DFT (LDA) gives NiIrCl6 (space group C2) (-1.5% uniaxial strain along [100]) a computed bandgap energy of 0.0 eV.

DFT (PBE) predicts that AuAg$_{2}$Sn (space group No. 156) (remark: doubtful) has an average DOS within approximately ±0.2 eV of the Fermi level of 0.317 states/eV per atom.

CHGNet 0.3.0 (machine-learned potential) gives fcc vanadium dihydride (remark: without LO-TO splitting) a highest-frequency Γ mode without LO–TO splitting of 944 cm-1.

DFT (PBE) predicts that PbMgSeTe (space group No. 156) has a formation enthalpy of -0.6 eV/atom.

DFT (PBEsol) gives ordered Mg$_{0.6}$Zn$_{0.4}$S (space group No. 71) (remark: doubtful) a harmonic mean of the directional hole effective masses of 0.522 m₀.

DFT (PBE) predicts that C54 TiSi2 (space group Fddd) (+0.75% uniaxial strain along [100]) has a lattice parameter a of 4.845 Å, a cell length b of 8.259 Å, a c of 8.568 Å, a ρ of 4.031 g cm⁻³, an average nearest-neighbor distance of 2.548 Å and a shortest Ti–X distance (X in the first shell) of 2.563 Å. Experiment gives TiSi2 (Fddd) a = 4.8, b = 8.27, c = 8.55 Å (quoted from Rosenkranz and Frommeyer, on the paper's own axes). Experiment gives unstrained TiSi2 (orthorhombic, Fddd) a density of 4.02 g/cm³ (293 K).

DFT (LDA) predicts that a 2D sheet of Bi$_{5}$SbSe$_{9}$ has a computed bandgap energy of 0.6 eV.

SCAN gives cubic perovskite lead titanate (starting symmetry: Pmmm) an atomic volume of 12 Å³/atom. Measurements on PbTiO3 (P4mm) find a volume of 12.63 Å³/atom (diffraction).

SevenNet-l3i5 (machine-learned potential) gives SrAl2ZrO6 (space group R32) a formation enthalpy of -3.0 eV/atom.

HSE06@PBE predicts that GeZrO$_{4}$ (space group No. 166) has a computed bandgap energy of 2.9 eV.

DFT (r2SCAN) gives Sr$_{2}$CrPbO$_{6}$ (space group No. 225) a formation enthalpy of -2.2 eV/atom.

DFT (r2SCAN) predicts that KSn$_{2}$Br$_{5}$ (space group No. 140) has a harmonic mean of the directional hole effective masses of 1.462 m₀.

DFT (PBE) predicts that wurtzite ZnS (space group P63mc) (+1% biaxial strain in the (0001) plane) has a computed smallest direct gap of 2.057 eV. Experiment gives unstrained ZnS (2H, P63mc) a band gap of 3.91 eV (2 K, gap at Gamma).

CHGNet 0.3.0 (machine-learned potential) predicts that a 2D sheet of TaSnS$_{4}$ (uniaxially strained in-plane by +1.5%, normal to a shortest lattice vector, remaining dimensions unchanged) has a strain energy per atom of 0.761 meV atom⁻¹ and a 2D uniaxial stress σ (positive in tension) of 0.371 N/m.

rigid-ion Morse (force field) gives Sr$_{2}$TiSnO$_{6}$ (space group No. 87) (+3% uniaxial deformation along [001]) (remark: doubtful) a strain energy per atom of 6.200 meV atom⁻¹ and an applied uniaxial stress (σ > 0 for tension) of 4.970 GPa.

non-SCC DFTB (tight binding) predicts that quartz (silica) (space group No. 152) has a Hill shear modulus of 35.27 GPa, a VRH-averaged elastic modulus E of 71.64 GPa, a ΔE (vs. P3221 phase) of 0.00 meV atom⁻¹, an isotropic Poisson ratio (VRH) of 0.016, a v$_{L}$ (polycrystal) of 5.147 km/s and a polycrystalline transverse sound velocity of 3.611 km/s. Experiment gives it a shear modulus of 44.1 GPa (single crystal, Hill average of measured single-crystal constants), a Young's modulus of 76 GPa (quartz, single crystal, whisker, tensile along whisker axis), a Poisson's ratio of 0.084 (single crystal, Hill average of measured single-crystal constants), a longitudinal speed of sound of 5.73 km/s (quartz, natural quartz) and a transverse speed of sound of 4.09 km/s (295 K, Voigt-Reuss-Hill average of measured elastic constants).

DFT (PBEsol) gives RhPt (space group R-3m) (-1.6% biaxial strain in the (0001) plane) a computed bandgap energy of 0.0 eV.

PET-OMat-S (machine-learned potential) predicts that Ba$_{2}$Pt$_{5}$Pd$_{5}$ (space group No. 65) has a bulk modulus K of 123 GPa.

DFT (r2SCAN) gives ordered NbAs$_{0.75}$P$_{0.25}$ (space group No. 5) a formation enthalpy of -0.9 eV/atom.

DFT (LDA) gives h-boron nitride (biaxially strained by -0.75% in the (0001) plane) a computed bandgap energy of 3.5 eV. In the lab, unstrained BN (hexagonal, P63/mmc) shows a band gap of 6.4 eV (approximate).

DFT (r2SCAN) predicts that Ca$_{2}$Sc$_{2}$CAs$_{2}$ (space group No. 187) (+2.4% uniaxial deformation along [0001]) has a strain energy per atom of 4.774 meV atom⁻¹ and an applied uniaxial stress (σ > 0 for tension) of 2.643 GPa.

MACE-MPA-0 (machine-learned potential) predicts that Sc$_{3}$Y$_{2}$N$_{5}$ (space group No. 71) has an atomic volume of 13 Å³/atom.

DFT (PBEsol) predicts that Mn$_{3}$FePd$_{3}$Ni (space group No. 44) (+1.5% uniaxial deformation along [100]) (remark: not the ground state) has a lattice parameter a of 3.984 Å, a cell length b of 3.935 Å, a c of 13.81 Å, a ρ of 9.186 g cm⁻³, an average nearest-neighbor distance of 2.593 Å and a shortest Mn–X distance (X in the first shell) of 2.579 Å.

DFT (PBEsol) gives HfMo$_{2}$N$_{3}$ (space group No. 12) an average DOS within approximately ±0.4 eV of the Fermi level of 0.343 states/eV per atom, a Hill shear modulus of 209.6 GPa, a VRH-averaged elastic modulus E of 519.2 GPa, an isotropic Poisson ratio (VRH) of 0.238, a v$_{L}$ (polycrystal) of 7.452 km/s and a polycrystalline transverse sound velocity of 4.367 km/s.

DFT (LDA) gives beta-LiPb an average DOS within approximately ±0.2 eV of the Fermi level of 0.331 states/eV per atom, a mean Fermi velocity ⟨v$_{F}$⟩ of 14.17 10⁵ m/s, a Hill shear modulus of 14.06 GPa, a VRH-averaged elastic modulus E of 37.87 GPa, an elastic modulus C$_{11}$ of 54.14 GPa and an elastic modulus C$_{12}$ of 34.53 GPa.

DFT (PBE) gives Co$_{5}$Cu (space group No. 187) (biaxially strained by +1.5% in the (0001) plane) a computed bandgap energy of 0.0 eV.

DFT (PBEsol) gives fcc nickel a Debye temperature derived from elastic moduli of 514.9 K. Measurements on it find a Debye temperature of 450 K (calorimetric, low-temperature limit).

PBE+U predicts that Gd2Cu3P4 (space group Ibam) has a largest on-site spin moment of 6.910 μ_B.

rev-vdW-DF2 gives ordered Sn$_{0.25}$Ge$_{0.75}$Se (space group No. 6) (-0.75% uniaxial deformation along [010]) a longest Ge–neighbour distance in the first coordination sphere of 2.621 Å and an average lateral strain of 0.303 %.

DFT (r2SCAN) predicts that Ta$_{3}$AlC$_{2}$ (space group No. 194) (biaxially strained by +2.4% in the (10$\bar{1}$0) plane) has an atomic volume of 14 Å³/atom. When unstrained Ta3AlC2 (P63/mmc) is measured, the volume is 13.18 Å³/atom (293 K, diffraction).

SevenNet-l3i5 (machine-learned potential) gives Ti3Co3GeSi2 (space group P-62m) an atomic volume of 13 Å³/atom.

DFT (PBEsol) gives SnPbSi2P2As2 (space group Cm) (on the lattice of SnPbGe2P2As2) an average nearest-neighbor distance of 2.517 Å and an average Si-site bond length (5 nearest neighbors) of 2.523 Å.